zinc-blende CdTe (F-43m): calculated and measured properties

Thermal expansion at 300 K. Calculations give 4.4 10⁻⁶/K with r2SCAN+rVV10, 5.856 10⁻⁶/K with r2SCAN, 4.398 10⁻⁶/K with LDA, 4.4 10⁻⁶/K with r2SCAN+rVV10, quasi-harmonic to first order and 5.268 10⁻⁶/K with PBEsol. Measurements give 5 10⁻⁶/K (298 K, approximate value), 4.9 10⁻⁶/K (zincblende, average) and 4.7 10⁻⁶/K (300 K, handbook value).

Longitudinal speed of sound. Calculations give 3.151 km/s with PBE+D4, 2.952 km/s with SevenNet-0 (machine-learned potential), 3.033 km/s with MACE-MPA-0+D3(BJ) (machine-learned potential), 3.054 km/s with SevenNet-l3i5 (machine-learned potential), 3.214 km/s with revPBE+D3(BJ), 3.315 km/s with LDA+U, 3.319 km/s with LDA, 3.229 km/s with WC, 3.216 km/s with PBEsol, 2.962 km/s with PET-OMat-S+D3(BJ) (machine-learned potential), 3.246 km/s with r2SCAN, 3.239 km/s with PBEsol+D3(BJ), 2.946 km/s with PET-MAD-S 1.6 (machine-learned potential) and 3.118 km/s with PBE. Experiment gives 3.4 km/s (zincblende, 300 K), 3.35 km/s (zincblende) and 3.08 km/s.